Simulation summary

| Compound | Symmetry | Case | Functional | Remark | V/N [Å³ per atom] | measured |
|---|---|---|---|---|---|---|
| POI3 | Pmn21 | +0.5% uniaxial strain along [001] | PBEsol+D3 | doubtful: it relaxed to a cell whose proportions differ from the given one's by over 8% | 31.7 | - |
| monoclinic InSbF$_{6}$ | C2/m | - | PET-MAD-S 1.6 (machine-learned potential) | - | 17.5 | - |
| tetragonal Mg$_{2}$TeSO$_{8}$ | P$\bar{4}$m2 | - | PBEsol | - | 23.0 | - |
| rhombohedral CdHg$_{3}$S$_{3}$Se | R3m | - | PBEsol | - | 20.9 | - |
| CrAgNi2 | F222 | - | MACE-MPA-0 (machine-learned potential) | - | 13.4 | - |
| AlGa4NP4 | R3m | - | PBEsol | - | 18.1 | - |
| Pb3Nb2TiO9 | P-3m1 | - | MACE-MPA-0 (machine-learned potential) | - | 13.5 | - |
| C26H10F2N4S2 | P-1 | at 4 GPa | r²SCAN+D3(BJ) | doubtful: the cell isn't fully relaxed | 9.4 | C26H10F2N4S2 (P-1) at ambient pressure: volume = 11.63 Å³/atom (298 K, diffraction) |